{"compound": "ReO3-type MoO3", "space_group": "Pm-3m, no. 221", "method": "DFT (PBEsol)", "remark": "without LO-TO splitting", "maximum zone-center phonon frequency (no LO-TO splitting) [cm^-1]": 538, "experiment": "MoO3 (Pnma): highest zone-centre phonon = 996 cm⁻¹ (298 K, b_u Mo-O stretch, infrared)"}
{"compound": "InSb", "method": "revPBE", "remark": "without LO-TO splitting", "maximum zone-center phonon frequency (no LO-TO splitting) [cm^-1]": 162, "experiment": "highest zone-centre phonon = 184.8 cm⁻¹"}
{"compound": "Ba3LaBi2", "space_group": "Immm, no. 71", "method": "DFT (PBEsol)", "remark": "without LO-TO splitting", "maximum zone-center phonon frequency (no LO-TO splitting) [cm^-1]": 95}
{"compound": "PbCdSSe", "space_group": "R3m, no. 160", "method": "DFT (PBE)", "remark": "without LO-TO splitting", "maximum zone-center phonon frequency (no LO-TO splitting) [cm^-1]": 277}
{"compound": "ZnGeN2", "space_group": "R3m, no. 160", "system": "at 5 GPa", "method": "DFT (PBEsol)", "remark": "without LO-TO splitting", "maximum zone-center phonon frequency (no LO-TO splitting) [cm^-1]": 790, "experiment": "ZnGeN2 (Pna21) at ambient pressure: highest zone-centre phonon = 785.9 cm⁻¹ (single crystal, polarized micro-Raman)"}
{"compound": "Ge3Si", "space_group": "C2/m", "system": "+1% uniaxial strain along [001]", "method": "DFT (r2SCAN)", "remark": "without LO-TO splitting", "maximum zone-center phonon frequency (no LO-TO splitting) [cm^-1]": 466}
{"compound": "ordered PbS0.5Se0.25Te0.25", "space_group": "Pm, no. 6", "method": "optB88-vdW", "remark": "without LO-TO splitting", "maximum zone-center phonon frequency (no LO-TO splitting) [cm^-1]": 208}
{"compound": "Sc2In3GaN6", "space_group": "Cm, no. 8", "method": "PET-MAD-S 1.6 (machine-learned potential)", "remark": "without LO-TO splitting", "maximum zone-center phonon frequency (no LO-TO splitting) [cm^-1]": 600}
{"compound": "ordered In0.5Sc0.25Al0.25N", "space_group": "Pm, no. 6", "method": "DFT (PBEsol)", "remark": "without LO-TO splitting", "maximum zone-center phonon frequency (no LO-TO splitting) [cm^-1]": 648}
{"compound": "InN", "system": "-2.25% biaxial strain in the (10-10) plane", "method": "DFT (PBE)", "remark": "without LO-TO splitting", "maximum zone-center phonon frequency (no LO-TO splitting) [cm^-1]": 561, "experiment": "InN (F-43m): highest zone-centre phonon = 457 cm⁻¹ (film, Raman scattering)"}
{"compound": "TaAs2", "space_group": "C2/m, no. 12", "system": "+1.6% biaxial strain in the (010) plane", "method": "DFT (PBEsol)", "remark": "without LO-TO splitting", "maximum zone-center phonon frequency (no LO-TO splitting) [cm^-1]": 261, "experiment": "TaAs2 (C2/m): highest zone-centre phonon = 286 cm⁻¹ (by Raman scattering, on a single crystal)"}
{"compound": "tetragonal zircon BiVO4", "space_group": "I41/amd, no. 141", "method": "DFT (PBEsol)", "remark": "without LO-TO splitting", "maximum zone-center phonon frequency (no LO-TO splitting) [cm^-1]": 862, "experiment": "highest zone-centre phonon = 858 cm⁻¹ (Raman)"}
{"compound": "layered LiCoO2", "system": "+2% biaxial strain in the (0001) plane", "method": "DFT (PBE)", "remark": "without LO-TO splitting", "maximum zone-center phonon frequency (no LO-TO splitting) [cm^-1]": 553, "experiment": "unstrained LiCoO2 (rhombohedral layered, R-3m): highest zone-centre phonon = 595 cm⁻¹ (Raman spectroscopy)"}
{"compound": "luzonite-type In0.25Ga0.75N", "method": "vdW-DF2", "remark": "without LO-TO splitting", "maximum zone-center phonon frequency (no LO-TO splitting) [cm^-1]": 582}
{"compound": "ordered YSc2.5Ga0.5N4", "space_group": "P4/mmm, no. 123", "method": "DFT (r2SCAN)", "remark": "without LO-TO splitting", "maximum zone-center phonon frequency (no LO-TO splitting) [cm^-1]": 655}
{"compound": "AgCu2Al", "space_group": "R3m", "method": "PET-OMAD-S (machine-learned potential)", "remark": "without LO-TO splitting", "maximum zone-center phonon frequency (no LO-TO splitting) [cm^-1]": 274}
{"compound": "ZrNbN2", "space_group": "Pmm2, no. 25", "method": "PET-OMAD-S (machine-learned potential)", "remark": "without LO-TO splitting", "maximum zone-center phonon frequency (no LO-TO splitting) [cm^-1]": 548}
{"compound": "BaZrPt4", "space_group": "F-43m, no. 216", "method": "PET-OMat-S (machine-learned potential)", "remark": "without LO-TO splitting", "maximum zone-center phonon frequency (no LO-TO splitting) [cm^-1]": 204}
{"compound": "Al2BN3", "space_group": "P3m1, no. 156", "method": "DFT (r2SCAN)", "remark": "without LO-TO splitting", "maximum zone-center phonon frequency (no LO-TO splitting) [cm^-1]": 1182}
{"compound": "TeMoO6", "space_group": "P4mm, no. 99", "method": "PET-MAD-S 1.6 (machine-learned potential)", "remark": "without LO-TO splitting", "maximum zone-center phonon frequency (no LO-TO splitting) [cm^-1]": 972}
{"compound": "ThGa2", "space_group": "I41/amd, no. 141", "system": "+1.6% biaxial strain in the (001) plane", "method": "DFT (r2SCAN)", "remark": "without LO-TO splitting", "maximum zone-center phonon frequency (no LO-TO splitting) [cm^-1]": 263}
{"compound": "hexagonal-diamond Ge", "system": "+3.6% biaxial strain in the (0001) plane", "method": "GFN1-xTB (tight binding)", "remark": "without LO-TO splitting", "maximum zone-center phonon frequency (no LO-TO splitting) [cm^-1]": 220, "experiment": "unstrained Ge (4-layer polytype, P63/mmc): highest zone-centre phonon = 299 cm⁻¹ (powder, Raman)"}
{"compound": "TiAl", "space_group": "P-6m2, no. 187", "system": "+2% biaxial strain in the (0001) plane", "method": "DFT (PBE)", "remark": "without LO-TO splitting", "maximum zone-center phonon frequency (no LO-TO splitting) [cm^-1]": 339}
{"compound": "AlAs", "method": "DFT (PBEsol)", "remark": "without LO-TO splitting", "maximum zone-center phonon frequency (no LO-TO splitting) [cm^-1]": 352, "experiment": "highest zone-centre phonon = 363 cm⁻¹ (zinc blende, Raman)"}
{"compound": "ordered ZnSe0.5S0.5", "space_group": "P-4m2, no. 115", "system": "+1% biaxial strain in the (001) plane", "method": "Stillinger-Weber (force field)", "remark": "without LO-TO splitting", "maximum zone-center phonon frequency (no LO-TO splitting) [cm^-1]": 436}
{"compound": "ordered Ge0.5Si0.5O2", "space_group": "Cmmm, no. 65", "system": "on the lattice of SnSiO4", "method": "DFT (PBEsol)", "remark": "without LO-TO splitting", "maximum zone-center phonon frequency (no LO-TO splitting) [cm^-1]": 710}
{"compound": "Pb4HgSe5", "space_group": "I4/mmm, no. 139", "method": "GFN1-xTB (tight binding)", "remark": "without LO-TO splitting", "maximum zone-center phonon frequency (no LO-TO splitting) [cm^-1]": 182}
{"compound": "CdZnSe2", "space_group": "P3m1", "method": "DFT-LDA", "remark": "without LO-TO splitting", "maximum zone-center phonon frequency (no LO-TO splitting) [cm^-1]": 225}
{"compound": "ordered Sr0.5Ba0.5Mg2Sb2", "space_group": "P2/m, no. 10", "method": "DFT (PBEsol)", "remark": "without LO-TO splitting", "maximum zone-center phonon frequency (no LO-TO splitting) [cm^-1]": 259}
{"compound": "Bi2YAlO6", "space_group": "P4/mmm", "method": "CHGNet 0.3.0 (machine-learned potential)", "remark": "without LO-TO splitting", "maximum zone-center phonon frequency (no LO-TO splitting) [cm^-1]": 807}
{"compound": "Y2CoAl8", "space_group": "P4/mmm, no. 123", "method": "SevenNet-0 (machine-learned potential)", "remark": "without LO-TO splitting", "maximum zone-center phonon frequency (no LO-TO splitting) [cm^-1]": 318}
{"compound": "cubic SrTiO3", "space_group": "Pm-3m", "system": "-1% biaxial strain in the (001) plane", "method": "DFT-LDA", "remark": "without LO-TO splitting", "maximum zone-center phonon frequency (no LO-TO splitting) [cm^-1]": 588, "experiment": "unstrained SrTiO3 (cubic perovskite, Pm-3m): highest zone-centre phonon = 546 cm⁻¹ (earlier experimental reports)"}